Calculated properties

When orthorhombic Hf<sub>3</sub>ZrTi<sub>2</sub>Au<sub>3</sub>Cu<sub>3</sub> (Cmm2) (uniaxially strained by +1.2% along [001]) is calculated with PBEsol, the volume per atom is 16.9 Å³/atom. We ran WC on monoclinic KAlS<sub>2</sub> (C2) and found that its volume per atom is 29.9 Å³/atom. We ran optB88-vdW on rhombohedral Sr<sub>2</sub>BiTaO<sub>6</sub> (R-3) and found that its volume per atom is 15.2 Å³/atom. When tetragonal Ni<sub>8</sub>Ga (I4/mmm) is calculated with HSE06 (remark: doubtful), the volume per atom is 11.4 Å³/atom. We ran PBEsol on cubic MgZrPdGa (F-43m) and found that its volume per atom is 17.3 Å³/atom. When rhombohedral TiAs<sub>2</sub>S<sub>6</sub> (R3) (+1.5% equibiaxial strain in (0001)) is calculated with PET-OMAD-S+D3(BJ) (machine-learned potential), the volume per atom is 21.7 Å³/atom. When CsCl-type RhIn (Pm-3m) (-1% equibiaxial strain in (001)) is calculated with r2SCAN+rVV10, the volume per atom is 16.4 Å³/atom. Experimentally, unstrained RhIn (Pm-3m) has a volume of 16.32 Å³/atom (diffraction). When LaFe2Ge2 (I4/mmm) is calculated with rev-vdW-DF2, the volume per atom is 17.5 Å³/atom. When rhombohedral HgPb<sub>3</sub>Se<sub>3</sub>Te (R3m) is calculated with B1WC, the volume per atom is 30.0 Å³/atom. We ran LDA on zinc-blende MgTe (uniaxially strained by -1.2% along [110]) and found that its volume per atom is 32.1 Å³/atom. Experimentally, unstrained MgTe (P63mc) has a volume of 33.00 Å³/atom (diffraction). When rhombohedral Ca<sub>2</sub>MgSi<sub>3</sub> (R-3m) is calculated with PET-MAD-S 1.6 (machine-learned potential), the volume per atom is 19.9 Å³/atom. When full-Heusler MnCo<sub>2</sub>Sb is calculated with HSEsol, the volume per atom is 13.0 Å³/atom. We ran PBEsol on HfPd (P4/nmm) and found that its volume per atom is 17.6 Å³/atom. We ran EAM (force field) on tetragonal Zr<sub>2</sub>AgCu (P4mm) and found that its volume per atom is 18.6 Å³/atom. When monoclinic ordered Cs<sub>0.25</sub>Rb<sub>0.25</sub>K<sub>0.5</sub>I (P2/m) is calculated with PET-OMat-S+D3(BJ) (machine-learned potential), the volume per atom is 47.9 Å³/atom. We ran PBEsol on orthorhombic Mn<sub>2</sub>Fe<sub>4</sub>AlSn<sub>5</sub> (Immm) and found that its volume per atom is 17.0 Å³/atom.